DFT results

Compound, Symmetry, Case, Functional, Remark, Result, expt.
BaTiO3, Cmc2_1, -, DFT-r2SCAN, without LO-TO splitting, highest optical phonon frequency at Γ 790 cm-1, "BaTiO3 (P4mm): highest zone-centre phonon 515 cm⁻¹ (single crystal, Raman)"
hafnon (HfSiO4), -, -, G₀W₀@r2SCAN (with r2SCAN's spin-orbit coupling added), -, smallest vertical gap minus band gap by single-shot GW including spin-orbit effects 0.38 eV, -
Ta2As, P4/nmm, (001)-oriented surface, r2SCAN+rVV10, -, work function 4.87 eV, -
YBi3Mn4O14, R32, -, r2SCAN+U, -, maximum local magnetic moment 2.71 Bohr magnetons; magnetization 0.00 T; energetic preference for ferromagnetism over the lowest-lying alternative ordering -5.2 meV per magnetic atom, -
epsilon-Bi2O3, Pccn, -, DFT-r2SCAN, -, compression modulus 28 GPa, "Bi2O3 (alpha, monoclinic, P21/c): bulk modulus 85.4 GPa (powder, 300 K, high-pressure synchrotron XRD)"
BeCo2O4, Pnma, -, DFT-r2SCAN, -, D_calc 5.61 g/cm3; energy above the lowest-energy combination of other phases -7 meV atom⁻¹; cohesion energy 5.32 eV/atom, -
LaMg3Sb5Se6S6, Cm, -, r2SCANh, -, calculated band-gap energy 2.23 eV, -
GeSe, R-3m, -, r2SCAN+D4, -, G 21 GPa; elastic modulus 51 GPa, -
Li4C4Bi, R-3m, -, DFT-r2SCAN, -, G 36 GPa; elastic modulus 92 GPa, -
MoZn3Ga3, R3, -, DFT-r2SCAN, the magnetic order is undecided, maximum local magnetic moment 0.06 Bohr magnetons; magnetization 0.01 T; absolute DOS spin polarization at E_F 16 %; energetic preference for ferromagnetism over the lowest-lying alternative ordering 0.2 meV per magnetic atom, -
Tl7Bi5, Cm, -, r2SCAN+rVV10, -, magnetization M 0.00 μ_B/atom, -
PdSnSe4, P2/c, -, HSE06+D3, -, ΔE_f -0.38 eV/atom, -
Ti3O3N2, Cmcm, -, Boltzmann equation in r2SCAN, -, "relative coherence contribution to the lattice thermal conductivity at 300 K (BTE, r2SCAN) 6.63 %; κ_L,max/κ_L,min at 300 K (r2SCAN, BTE) 1.22; r2SCAN BTE phonon thermal conductivity κ_ph in the direction of poorest heat conduction at 300 K 8.84 W m-1 K-1; mean ratio of phonon line width to phonon frequency at 300 K (DFT-BTE, r2SCAN) 2.82 %; κ_l,avg (300 K, phonon BTE, r2SCAN) 10.05 W m-1 K-1", -
TlSbSiO5, R-3, (0001) surface, r2SCAN+rVV10, -, E_surf 0.10 J/m^2, -
LiCu2AlS4, I-4, -, "r2SCAN, from the optical spectrum", -, plasma frequency ω_p of the free electrons 2.47 eV, -
Ti2Sn6Ge2O5, P2_1, -, DFT-r2SCAN, -, ΔE_f -1.40 eV/atom, -